Simulation summary

| crystal | space group | system | lab value | method | remark | computed E_gap [eV] |
|---|---|---|---|---|---|---|
| wurtzite Si0.5Ge0.5 | - | - | Si0.5Ge0.5 (alloy, amorphous): optical gap 1.45 eV (film, hydrogenated a-Si,Ge:H, about 50 at.% Ge, glow discharge, Tauc plot) | GW (G₀W₀@PBE) | - | 0.89 |
| Rh2CuAl | #25 | - | - | PW91 | - | 0.00 |
| fluorite-type HgF2 | - | -2.4% axial strain in the [111] direction | - | GW (G₀W₀@PBE) | - | 2.57 |
| cubic AlAs | - | at a pressure of 6 GPa | AlAs (F-43m) at ambient pressure: band gap 2.16 eV | HSE | - | 2.01 |
| TaW | P4/mmm | 3 + 3 superlattice | - | WC | - | 0.00 |
| Ca3BN3 | P4/mmm | - | - | MS2 | - | 0.48 |
| LiO3Br | R3m | - | - | r²SCAN | - | 4.18 |
| MgAl2O4 spinel | Fd-3m | -3% uniaxial strain along [001], other dimensions held | - | HSE06@PBE | - | 7.37 |
| GaBP2 | #156 | ε_biax = +2% in the (0001) plane | - | HSE06@PBE | - | 1.22 |
| wurtzite ZnO | - | at a pressure of 12 GPa | ZnO (wurtzite, P63mc) at ambient pressure: band gap 3.2 eV | GGA-PBE | - | 0.93 |
| CaZn2Sb2 | P-3m1 | -2% biaxial strain in the (0001) plane | unstrained CaZn2Sb2 (P-3m1): band gap 0.26 eV (polycrystal, thermal gap from the Seebeck maximum) | AM05 | doubtful: the gap is so narrow that the bands may be crossed or inverted | 0.03 |
| fluorite-type CoSi2 | - | +0.75% axial strain in the [001] direction | - | r²SCAN | - | 0.00 |
| BN | #187 | at a pressure of 1.5 GPa | BN (P-6m2) at ambient pressure: optical gap 6.04 eV (deep-UV cryogenic micro-photoluminescence of the exciton) | GW (G₀W₀@PBE) | - | 5.88 |
| antifluorite K2Te | - | ε_biax = +2% in the (001) plane | - | HSE | - | 2.81 |
| wurtzite ZnS | P63mc | - | band gap 3.91 eV (2H, 2 K, gap at Gamma) | GGA-PBE | - | 2.27 |
| wurtzite BP | #186 | at a pressure of 8 GPa | BP (F-43m) at ambient pressure: band gap 2.1 eV | B3LYP | - | 2.35 |